compound	space group	system	functional	mean atomic volume [Å³ per atom]	experimental value
BaPtInSn2	Imm2	+1.6% biaxial strain in the (001) plane	hybrid DFT (HSE06)	27.4	-
GaAlSc2N4	R3m	-	PET-OMat-S (machine-learned potential)	10.3	-
RuCu4Al3	P3m1	-	OFR2	13.1	-
MnAu2	Immm	-	DFT (PBEsol)	16.0	-
Sr3CaNi4C4	I-42m	-	DFT (PBEsol)	16.9	-
Sr2SeS	P4/mmm	-	DFT (r2SCAN)	29.3	-
MoZrS2Te2	P-6m2	-	r2SCAN+rVV10	24.0	-
Cr2RhAu5	I4/mmm	-	PET-OMat-S (machine-learned potential)	16.7	-
TlLi2I3	P-4m2	at 4 GPa	PET-OMAD-S (machine-learned potential)	28.0	-
TiSn4S4Se6	P3m1	-	vdW-DF3-opt1	23.7	-
PtLa2Si2Ge	Pmm2	-	PET-OMat-S (machine-learned potential)	22.6	-
carborundum	Ama2	-	optPBE-vdW	11.5	SiC (R3m): volume = 10.36 Å³/atom (diffraction)